Computed values

compound & symmetry & case & method & result & expt. \\
\hline
TiNi2Sn & Fm-3m, No. 225 & Hf(Ti), 1-in-8 replacement & HSE03 & DOS within ~0.4 eV of EF 0.424 states/eV per atom & - \\
L21 Co2FeAl & - & - & PBEsol & DOS within ~0.4 eV of EF 0.455 states/eV per atom; spin polarization P close to the Fermi level -4.33 %; largest single-site spin moment (m_max) 2.730 μB & CoFe0.5Al0.5 (Pm-3m): ordered moment = 2.68 μB (film, 10 nm, for Fe, 300 K, XMCD sum rules) \\
Ba2MgAg3Sn4 & P-4m2, No. 115 & neutral V(Ag) (5-fold site), 30 atoms/cell & r2SCAN+SOC & DOS within ~0.4 eV of EF 0.449 states/eV per atom & - \\
fct CoPt & - & Si(Pt), 1-in-16 replacement & PBEsol & DOS within ~0.4 eV of EF 1.186 states/eV per atom; spin polarization P close to the Fermi level -54.49 %; net magnetic moment of the simulation cell (spin only) 33.32 μB; largest single-site spin moment (m_max) 1.825 μB & - \\
Au5Ag2Zn5 & C2/m, No. 12 & Cd(Au) (next to 4 Ag, 2 Au and 6 Zn), 1-in-15 replacement & HSE06 & DOS within ~0.4 eV of EF 0.234 states/eV per atom & - \\
Ni6Cu5Al & Immm, No. 71 & - & r²SCAN & DOS within ~0.4 eV of EF 0.992 states/eV per atom & - \\
SnGe11 & C222, No. 21 & Pb(Sn), 1-in-4 replacement & r²SCAN & DOS within ~0.4 eV of EF 0.033 states/eV per atom & - \\
Zr3RhCu2Al3 & P-62m, No. 189 & Ga(Al), x_Ga = 16.7% & PBEsol & DOS within ~0.4 eV of EF 0.758 states/eV per atom & - \\
MgAu6In & P-6m2, No. 187 & neutral N(i), 24 atoms/cell & r²SCAN & DOS within ~0.4 eV of EF 0.272 states/eV per atom & - \\
NiAs-type aluminum arsenide & P6_3/mmc, No. 194 & Cu(Al), x_Cu = 5.56% & PBEsol+D3 & DOS within ~0.4 eV of EF 0.278 states/eV per atom & - \\
ordered Mg3In0.75Ga0.25 & P4/mmm, No. 123 & neutral In(Mg) (site 3 of 5), 32 atoms/cell & PBEsol & DOS within ~0.4 eV of EF 0.398 states/eV per atom & - \\
Ca6Al2O & C2/m, No. 12 & - & HISS & DOS within ~0.4 eV of EF 0.516 states/eV per atom & - \\
RhPt5In2 & Pbam & neutral Rh-on-In antisite, 32-atom cell & WC & DOS within ~0.4 eV of EF 0.913 states/eV per atom & - \\
MoCu5 & R-3c & neutral Cu vacancy (next to 10 Cu and 2 Mo), 36-atom cell & r²SCAN & DOS within ~0.4 eV of EF 0.745 states/eV per atom & - \\
Ru2Cl5Br & Amm2 & - & r2SCAN+D3(BJ) & DOS within ~0.4 eV of EF 0.695 states/eV per atom & - \\
Hf2MoGa5 & I4/mmm & neutral Mo vacancy, 32-atom cell & SOGGA11 & DOS within ~0.4 eV of EF 0.449 states/eV per atom & - \\
Co4Ni5Cu & Cm & - & HSE06 & DOS within ~0.4 eV of EF 0.294 states/eV per atom; spin polarization P close to the Fermi level -25.90 %; largest single-site spin moment (m_max) 2.077 μB & - \\
Hf3Ru4Fe & P4/mmm, No. 123 & - & OFR2 & DOS within ~0.4 eV of EF 0.388 states/eV per atom; spin polarization P close to the Fermi level 7.39 %; largest single-site spin moment (m_max) 3.201 μB & - \\
Y2Fe3Al & P6_3/mmc, No. 194 & - & LDA & DOS within ~0.4 eV of EF 1.161 states/eV per atom; spin polarization P close to the Fermi level -39.60 %; largest single-site spin moment (m_max) 1.773 μB & - \\
Ti4V2C3N3 & P4mm, No. 99 & Fe(V) (next to 4 C and 2 N), 1-in-8 replacement & PBEsol & DOS within ~0.4 eV of EF 0.441 states/eV per atom; spin polarization P close to the Fermi level 3.53 %; net magnetic moment of the simulation cell (spin only) 2.365 μB; largest single-site spin moment (m_max) 1.767 μB & - \\
RhPd12Ag3 & P4/mmm & - & PBEsol & DOS within ~0.4 eV of EF 1.252 states/eV per atom; spin polarization P close to the Fermi level -3.26 %; largest single-site spin moment (m_max) 0.502 μB & - \\
γ′-TaCo3 & - & Zr(Co), 1-in-24 replacement & HSE12s & DOS within ~0.4 eV of EF 0.261 states/eV per atom & - \\
Pt3Pd5 & R-3m, No. 166 & neutral V(Pd) (site 1 of 3), 32 atoms/cell & r²SCAN & DOS within ~0.4 eV of EF 1.506 states/eV per atom & - \\
Sc2GeSe & R-3m, No. 166 & neutral V(Se), 28 atoms/cell & r²SCAN & DOS within ~0.4 eV of EF 0.298 states/eV per atom & - \\